Q: What does GFN1-xTB (tight binding) give for InGaN₂ (No. 8)?
A: The volume is 14.9 Å³/atom.

Q: What does r2SCAN give for AlHfZrNbO₈ (No. 82)?
A: The volume is 10.5 Å³/atom.

Task: estimate the PBE result for MgCdHgZnTe₄ (No. 82).
Answer: volume 33.9 Å³/atom

Task: estimate the PBEsol result for TlGaPAs (No. 156).
Answer: volume 24.8 Å³/atom

In experiments on FeB (Pnma), the volume is 8.23 Å³/atom (300 K, diffraction).
Task: estimate the PBEsol result for beta-FeB.
Answer: volume 7.8 Å³/atom

Task: estimate the PBE+D3(BJ) result for Sn₂S₃Se (No. 12).
Answer: volume 23.2 Å³/atom

In the lab, VNi2 (Immm) shows a volume of 11.57 Å³/atom (diffraction).
Q: What does PET-OMAD-S (machine-learned potential) give for Pt2Mo-type VNi₂?
A: The volume is 11.0 Å³/atom.

Q: What does PBEsol give for HfZr₃Si₄C₈ (No. 8)?
A: The volume is 12.7 Å³/atom.

Task: estimate the PBEsol result for TaV₂B₆ (No. 166).
Answer: volume 8.2 Å³/atom

Task: estimate the r2SCAN result for Si₇Ge (No. 8).
Answer: volume 20.4 Å³/atom

Q: What does MACE-MPA-0 (machine-learned potential) give for Sn₂GeSiO₈ (No. 12)?
A: The volume is 10.6 Å³/atom.

As measured, Ni (Fm-3m) has a volume of 10.94 Å³/atom (diffraction).
Task: estimate the PBEsol result for hexagonal close-packed Ni.
Answer: volume 10.4 Å³/atom

Task: estimate the SevenNet-0 (machine-learned potential) result for GaTaO4 (Pmc21).
Answer: volume 12.5 Å³/atom

Task: estimate the PBEsol result for La₃Y₃Ta₂O₁₄ (No. 6).
Answer: volume 13.8 Å³/atom

Q: What does r2SCAN give for Cd₃HgSTe₂Se (No. 8)?
A: The volume is 31.1 Å³/atom.

Q: What does Tersoff (force field) give for zinc-blende SiGe (F-43m)?
A: The volume is 21.3 Å³/atom.